formula & symmetry & system & theory & result & experiment \\
\hline
Ge7SiO16 & Cmmm, #65 & - & HSE06 & computed fundamental gap including spin–orbit effects 4.14 eV; ρ 6.04 g/cm3; energy above the convex hull of competing phases 35 meV/atom & - \\
Na2BiTi2TaO3F12 & Cc & - & r2SCANh & computed fundamental gap including spin–orbit effects 4.87 eV; ρ 4.43 g/cm3; energy above the convex hull of competing phases 32 meV/atom & - \\
Y7Ac8ScO24 & P-1, #2 & - & HSE06 & computed fundamental gap including spin–orbit effects 5.85 eV & - \\
CO2 & P42/mnm, #136 & temperature: 300, bands: hse06, carriers: electrons, doping: 19 & derived from HSE06 and from r2SCAN's bands fitted to HSE06's (with spin-orbit coupling) & computed fundamental gap including spin–orbit effects 8.40 eV & - \\
Cu2S & P43212, #96 & temperature: 600, carriers: holes, doping: 19 & r2SCAN's bands with HSE06's correction to the gap (with spin-orbit coupling) & computed fundamental gap including spin–orbit effects 1.45 eV & Cu2S (P21/c): band gap 1.2 eV (p-type) \\
Cu4B4TeSe7 & P2, #3 & - & HSE06 & computed fundamental gap including spin–orbit effects 2.17 eV; ρ 5.79 g/cm3; energy above the convex hull of competing phases 37 meV/atom & - \\
BaHgGeSe4 & Ama2, #40 & - & derived from HSE06 and from r2SCAN's bands fitted to HSE06's (with spin-orbit coupling) & computed fundamental gap including spin–orbit effects 2.09 eV & band gap 2.49 eV (powder) \\
La8LuSc5Al2O24 & P-1 & - & HSE06 & computed fundamental gap including spin–orbit effects 5.83 eV & - \\